First-principles data

rhombohedral TiVMo2O6 (titanium vanadium molybdenum oxide) [R3], +1% uniaxial strain along [0001]
functional: r2SCAN
remark: doubtful
spin polarization near the Fermi level: -32.07 %
maximum local spin moment: 1.638 μ_B
strain energy: 0.563 meV per atom

hexagonal RbTiBr3 (rubidium titanium bromide) [P6_3/mmc], -1.6% biaxial strain in the (11-20) plane
functional: LDA
remark: doubtful
spin polarization near the Fermi level: 67.04 %

rhombohedral GaCoF6 (gallium cobalt fluoride) [R-3]
functional: LDA
spin polarization near the Fermi level: -99.96 %
maximum local spin moment: 3.050 μ_B

rhombohedral ordered TiCo2Sn0.75Si0.25 [R-3m], on the lattice of Mn4Co8Sn3Si
functional: r2SCAN
remark: doubtful: the average over energy may be far from the value at the Fermi level itself, and can even change the other way
spin polarization near the Fermi level: 94.80 %

NbMnGa [P63/mmc]
functional: HISS
remark: doubtful
spin polarization near the Fermi level: 3.55 %

cubic CoPt7 intermetallic [Fm-3m]
functional: LDA
spin polarization near the Fermi level: -32.04 %
isotropic shear modulus μ (Hill approximation): 94.74 GPa
Young's modulus E in the Hill approximation: 256.9 GPa
elastic modulus C11: 393.4 GPa
elastic modulus C12: 248.5 GPa
elastic modulus C44: 113.3 GPa

pyrochlore Lu2V2O7 [Fd-3m]
functional: r2SCAN
spin polarization near the Fermi level: 99.98 %
maximum local spin moment: 1.012 μ_B
experiment: ordered moment = 0.95 μB (powder, for V, 5 K, SQUID saturation moment per V)

tetragonal Ti5Co4Al intermetallic [P4/mmm], -3% biaxial strain in the (110) plane
functional: WC
spin polarization near the Fermi level: 3.52 %
maximum local spin moment: 0.576 μ_B

V9O17 [P-1], +1.5% biaxial strain in the (001) plane
functional: r2SCAN-L
spin polarization near the Fermi level: 98.24 %

Mg2GdNi9 [R-3m]
functional: TASK
remark: doubtful: the run may have ended in a false, metastable or unconverged electronic or spin state
spin polarization near the Fermi level: -49.04 %

rhombohedral Hf2VS6 (hafnium vanadium sulfide) [R-3], at 1 GPa
functional: vdW-DF2
spin polarization near the Fermi level: 95.07 %
maximum local spin moment: 1.208 μ_B

tetragonal MnCu4Al5 intermetallic [P4/mmm], on the lattice of MnCu4Zn5
functional: LDA
remark: doubtful
spin polarization near the Fermi level: -21.23 %

Rh4Co4Hg4Al3Ga [P-43m], at 6 GPa
functional: r2SCAN
spin polarization near the Fermi level: -27.83 %
maximum local spin moment: 1.433 μ_B

pyrite-type MnTe2
functional: rev-vdW-DF2
remark: doubtful: differences from other cells or methods may come from unequal k-meshes, smearings or other settings
spin polarization near the Fermi level: -67.72 %

RuCo3Ni3 [R3m]
functional: mTASK
spin polarization near the Fermi level: -62.58 %
maximum local spin moment: 2.114 μ_B

cubic Cs2NaTiCl6 (cesium sodium titanium chloride) [Fm-3m]
functional: PBEsol
spin polarization near the Fermi level: 100 %
maximum local spin moment: 0.836 μ_B

orthorhombic Ca3NiN3 (calcium nickel nitride) [Cmcm]
functional: AM05
remark: doubtful: the smearing may have much effect on the result
spin polarization near the Fermi level: -9.37 %
maximum local spin moment: 0.311 μ_B

tetragonal MnRu5Si4 (manganese ruthenium silicide) [P4/mmm]
functional: mBEEF
remark: not the ground state; doubtful
spin polarization near the Fermi level: 53.54 %

TiMnFe2 [P4/mmm]
functional: PBEsol
remark: doubtful
spin polarization near the Fermi level: 63.00 %

hexagonal Mn6NiBi2 intermetallic [P-62m], -1% biaxial strain in the (10-10) plane
functional: HSE03
remark: doubtful
spin polarization near the Fermi level: 18.99 %

cubic CmPt2 [Fd-3m], -0.5% uniaxial strain along [111]
functional: PBEsol
remark: doubtful
spin polarization near the Fermi level: -6.05 %

AgMnS2 [P63/mmc], on the lattice of AgNiS2
functional: r2SCAN
spin polarization near the Fermi level: 40.82 %
maximum local spin moment: 3.549 μ_B

cubic RbReF6 (rubidium rhenium fluoride) [Fm-3m]
functional: PBEsol
spin polarization near the Fermi level: 100 %
isotropic shear modulus μ (Hill approximation): 4.25 GPa
Young's modulus E in the Hill approximation: 11.58 GPa
elastic modulus C11: 36.76 GPa
elastic modulus C12: 2.86 GPa
elastic modulus C44: 0.77 GPa

tetragonal ZnRuPd6 intermetallic [P4/mmm]
functional: r2SCAN
remark: doubtful: the result may owe much to the strain of another method's geometry
spin polarization near the Fermi level: -19.11 %

cubic CoSn intermetallic [Pm-3m], on the lattice of CoAl
functional: HSE06
remark: doubtful
spin polarization near the Fermi level: -76.99 %
maximum local spin moment: 0.900 μ_B

Fe5Ni7 [C2/m]
functional: PBEsol
spin polarization near the Fermi level: -48.72 %
maximum local spin moment: 2.662 μ_B

trigonal VTiMoS6 (vanadium titanium molybdenum sulfide) [P3m1], on the lattice of WTiMoS6
functional: r2SCAN+D3(BJ)
spin polarization near the Fermi level: -22.26 %
maximum local spin moment: 0.993 μ_B

hexagonal TiPt6Ge6 (titanium platinum germanide) [P6/mmm]
functional: r2SCAN+rVV10
spin polarization near the Fermi level: 19.74 %
maximum local spin moment: 1.031 μ_B

orthorhombic Ru2Co3Rh intermetallic [Pmm2]
functional: PBEsol
remark: doubtful: two programs disagree under PBEsol
spin polarization near the Fermi level: -9.29 %

tetragonal YbMn2Ge2 (ytterbium manganese germanide) [I4/mmm], -0.8% biaxial strain in the (001) plane
functional: r2SCAN
remark: not the ground state; 4f moments left out
spin polarization near the Fermi level: 1.70 %
maximum local spin moment: 3.818 μ_B
strain energy: 1.137 meV per atom
⟨σ_∥⟩ (tension positive): -1.090 GPa
experiment: unstrained YbMn2Ge2 (I4/mmm): ordered moment = 3.03 μB (powder, for Mn, 10 K, neutron diffraction)

tetragonal FePt6Ni intermetallic [P4/mmm], -1% biaxial strain in the (001) plane
functional: WC
remark: doubtful
spin polarization near the Fermi level: -22.56 %

cubic TaCo2Al intermetallic [Fm-3m], +1% biaxial strain in the (001) plane, other dimensions held
functional: PBEsol
remark: doubtful
spin polarization near the Fermi level: 27.98 %